Computed values

Mn$_{3}$ZnS$_{2}$Te$_{2}$ (space group Pm) / r²SCAN / net magnetic moment μ: 0.00 μ_B/atom
IrCuGa$_{4}$ (space group P4/mmm) / PET-OMAD-S (machine-learned potential) / bulk modulus B$_{0}$: 108 GPa
1T-HfS$_{2}$, +0.75% [11-20] uniaxial strain / PBEsol on HSE06 bands+SOC / orientation-averaged electron mobility at 300 K: 27.28 cm2/V·s / electron mobility μ$_{e}$ in the loading direction at T = 300 K: 30.04 cm2/V·s / mean electron mobility transverse to the applied stress at 300 K: 25.90 cm2/V·s / direction-averaged hole drift mobility at 300 K: 21.72 cm2/V·s / μ$_{p}$ (∥ stress, 300 K): 9.181 cm2/V·s / average μ$_{h}$ normal to the stress axis at 300 K: 27.99 cm2/V·s
In2As (space group P63/mmc) / r²SCAN / crystal density: 7.066 g/cm3 / mean nearest-neighbour distance: 3.021 Å / a-axis lattice constant: 5.137 Å / unit cell dimension c: 6.264 Å / average nearest-neighbor distance at the 11-coordinate As site: 3.208 Å
CuO (space group P4$_{2}$/mmc), -1.6% [100] uniaxial strain / r²SCAN / volume: 10.6 Å³ per atom [experiment: unstrained CuO (C2/c): volume 9.85 Å³/atom (diffraction)]
GeSiC2 (space group P-6m2), at 3 GPa / mTASK / computed smallest direct gap: 2.451 eV
SrCaFe$_{4}$Ge$_{4}$ (space group Cmmm) / GGA-PBEsol / enthalpy of formation: -0.34 eV/atom
Co$_{4}$N (space group Pm-3m), +2.4% isotropic strain within the (001) plane / HSEsol (remark: doubtful: the cells may be in different spin or electronic states, so their differences needn't come from the stated change) / net magnetic moment μ: 1.39 μ_B/atom
Al$_{2}$CO (space group I-42d) / MACE-MPA-0 (machine-learned potential) / second-order elastic constant C$_{44}$: 107.4 GPa / ν$_{H}$: 0.270
CoAsS (space group Pmn2$_{1}$), +2.4% shear deformation between [010] and [001] / GGA-PBEsol / density of states N(E) averaged over approximately E$_{F}$ ± 0.2 eV: 0.088 states/eV per atom / elastic strain energy: 3.490 meV per atom / τ: 3.265 GPa
ordered Ga$_{0.5}$Al$_{0.5}$As (space group P3m1), +1.5% isotropic strain within the (0001) plane / GGA-PBEsol / elastic strain energy: 4.766 meV per atom / ⟨σ$_{∥}$⟩ (tension positive): 2.314 GPa
Hf$_{6}$C (space group P-31m) / r2SCAN+SOC / density of states N(E) averaged over approximately E$_{F}$ ± 0.4 eV: 0.699 states/eV per atom
LaYTa$_{2}$O$_{8}$ (space group C2) / DFT-LDA / computed smallest direct gap: 4.114 eV
Bi$_{4}$As$_{2}$Se$_{3}$ (space group P-3m1), -1% [1-100] uniaxial strain / SevenNet-l3i5+D3(BJ) (machine-learned potential) (remark: without LO-TO splitting) / highest Γ-point phonon frequency: 185 cm^-1
BiSeO (space group I4/mmm), +2% [001] uniaxial strain / PBEsol+D3 / volume: 20.5 Å³ per atom
chalcopyrite AgGaS$_{2}$ (space group I-42d) / r²SCAN / bulk modulus B$_{0}$: 70 GPa [experiment: bulk modulus 67 GPa (chalcopyrite)]